Simulation summary

- Cu2TaNbO6 in R3, at 6 GPa: GGA-PBEsol computed min. direct gap 0.591 eV
- ferroelectric LiTaO₃ in R3c, no. 161, +0.75% uniaxial strain along [11-20]: HSE06@PBE computed min. direct gap 5.625 eV [lab value: unstrained LiTaO3 (R3c): smallest direct gap = 4.9 eV (298 K)]
- BaSrTi₂O₆ in Fm3̄m, no. 225: WC computed min. direct gap 1.765 eV [lab value: BaSrTi2O6 (alloy, Pm-3m): smallest direct gap = 3.96 eV (film, optical transmittance)]
- GeSi₇ in P4̄3m, no. 215, -3.6% biaxial strain in the (001) plane, other dimensions held: GFN1-xTB (tight binding) (remark: doubtful: the gap is so narrow that the bands may be crossed or inverted) computed min. direct gap 0.062 eV
- Sr2Ca2Sb2O in Imm2: HSE06@PBE computed min. direct gap 1.762 eV
- gamma-GaSe in R3m, no. 160, +0.8% biaxial strain in the (0001) plane: PBE+D3(BJ) computed min. direct gap 0.598 eV [lab value: unstrained GaSe (R3m): band gap = 2.0 eV]
- rutile MgF₂, -1.6% biaxial strain in the (001) plane: HSE06@PBE computed min. direct gap 9.216 eV [lab value: unstrained MgF2 (P42/mnm): band gap = 12.0 eV]
- AlBN₂ in Pmm2, no. 25, at 1 GPa: HSE06@PBE computed min. direct gap 3.870 eV